Computed values

Task: estimate the PBEsol result for ZrPdCuSn in F-43m.
Answer: formation energy -0.53 eV atom⁻¹

Q: What does r2SCAN give for CdMg3O4 in P-4m2?
A: The density is 4.024 g/cc, the average distance from each atom to its closest neighbor is 2.004 Å, the lattice parameter along the a axis is 3.301 Å, the c lattice constant is 9.442 Å and the mean distance d_avg of the 4 nearest atoms from the Mg site is 1.981 Å.

Q: What does HSE06 give for HfMnRuRh in F-43m?
A: The magnetic moment is 1.14 μ_B/atom.

Experiment gives BiSCl (Pnma) a band gap of 1.9 eV (powder).
Task: estimate the r2SCAN+D3(BJ) result for bismuth sulfide chloride in P3m1.
Answer: computed energy gap 1.94 eV

Task: estimate the GW (G0W0 from PBE) result for YSeCl in F-43m (on the lattice of LaSeCl).
Answer: computed energy gap 3.82 eV

Experiment gives TeO2 (paratellurite, P41212) a thermal conductivity of 3 W/(m K) (single crystal).
Task: estimate the r2SCAN result for tellurium dioxide in P212121.
Answer: lowest zone-centre optic mode frequency (negative when imaginary) 53.79 cm-1, κl,avg (300 K) 2.543 W/m·K and Tr(κL)/3 at room temperature with zero isotopic mass variance 2.553 W/m·K

Q: What does PBEsol give for Zr5Zn in P-62m (+2.25% shear strain between [1-100] and [11-20])?
A: The average DOS within approximately ±0.2 eV of the Fermi level is 0.976 states/eV per atom, the E_strained − E_unstrained is 1.540 meV atom⁻¹ and the tangential stress is 1.018 GPa.

Q: What does r2SCAN give for Ti6CN5 in P-31m?
A: The density is 5.325 g/cc, the average distance from each atom to its closest neighbor is 2.119 Å, the lattice parameter along the a axis is 5.101 Å, the c lattice constant is 5.111 Å and the mean distance d_avg of the 6 nearest atoms from the Ti site is 2.127 Å.

Task: estimate the r2SCAN result for HfNiP in P-6m2 (-2.4% biaxial strain in the (0001) plane).
Answer: lattice parameter along the a axis 3.633 Å, c lattice constant 3.663 Å, density 10.64 g/cc, average distance from each atom to its closest neighbor 2.326 Å, d_min(P–first shell) 2.097 Å and maximum first-shell bond length around phosphorus 2.097 Å

Task: estimate the rigid-ion Morse (force field) result for Ca2ZrO4 in Pbam.
Answer: V/N 13.5 A^3/atom

Q: What does PBEsol give for CsKSe in R-3m?
A: The low-frequency dielectric constant is 6.6.

In the lab, ZrS2 (1T, P-3m1) shows a band gap of 1.68 eV.
Q: What does revM06 give for zirconium(IV) sulfide in Pbca?
A: The computed energy gap is 3.43 eV.